- TlCdInBr6 (P312): DFT (PBEsol) elastic stiffness c13 13.28 GPa, elastic stiffness c33 15.87 GPa, elastic stiffness c44 7.75 GPa, Poisson's ratio from the Hill-averaged bulk and shear moduli 0.340, longitudinal sound velocity vl (polycrystalline) 2.294 km s⁻¹, polycrystalline shear wave velocity 1.130 km s⁻¹
- BaSiF6 (Fm-3m): r2SCAN+D4+SOC average volume per atom 19.5 Å³ per atom; vs experiment: BaSiF6 (R-3m): volume 13.08 Å³/atom (diffraction)
- defect chalcopyrite HgGa2S4 (I-4), neutral H interstitial, 35-atom cell: r2SCAN meta-GGA max. displacement of host atoms 0.427 Å
- KZnSb (P-6m2), neutral missing K atom, 24-atom supercell, elemental reference states: DFT (PBEsol) (remark: doubtful) energy of formation 1.97 eV
- Ta2RuFe3(10-10) slab (P6_3/mmc), t_film = 8.2 Å: r2SCAN meta-GGA E_vac − EF 4.33 eV
- YCu6Ge2 (P4/mmm), neutral B interstitial, 36-atom cell: DFT (PBEsol) density of states N(E) averaged over approximately EF ± 0.4 eV 0.322 states/eV per atom
- ThIr2Ge2 (P4/nmm): BEEF-vdW (remark: doubtful) density of states N(E) averaged over approximately EF ± 0.2 eV 0.506 states/eV per atom
- Ge7SbSi16 (C2/m), dopants close together: HSE06 hybrid DFT (remark: doubtful: it includes the strain energy of another functional's geometry) pair interaction energy (negative = attractive) 0.249 eV
- CsScS2 (P63/mmc), (11-20) surface, 3.8 Å film: DFT (PBEsol) conduction band minimum below the vacuum level 2.31 eV
- M-type gadolinium orthotantalate (C2/c), Pt-on-Ta substitution, substitution level 1/4: HSE06 hybrid DFT (remark: doubtful: it includes the strain energy of another functional's geometry) substitution energy E_sub 10.98 eV
- MgRh2PdB (P2/m), Li-on-Pd substitution, substitution level 1/6: r2SCAN+SOC density of states N(E) averaged over approximately EF ± 0.4 eV 0.672 states/eV per atom
- Na2PdH4 (I4/mmm), neutral missing Na atom, 28-atom simulation cell: DFT (PBEsol) net spin magnetization integrated over the cell 1 Bohr magnetons, highest spin magnetic moment among all atomic sites 0.089 Bohr magnetons
- Ti2TaNi2Al5(100) slab (P4/mbm), t_film = 8.6 Å: HSE12s E_vac − EF 4.02 eV
- Zr4N5(001) slab (C2/m), t_film = 20.4 Å: HSEsol density of states N(E) averaged over approximately EF ± 0.2 eV 0.164 states/eV per atom
- Mn3Al10 (P6_3/mmc): DFT-LDA density of states N(E) averaged over approximately EF ± 0.4 eV 0.578 states/eV per atom, electron spin polarization in an energy window around EF 3.96 %, highest spin magnetic moment among all atomic sites 0.527 Bohr magnetons
- SnHg3Se4 (I-42m), Cu substituting for Sn, 1 in 4: r2SCAN+SOC (remark: doubtful: it includes the strain energy of another functional's geometry) substitution energy E_sub -0.64 eV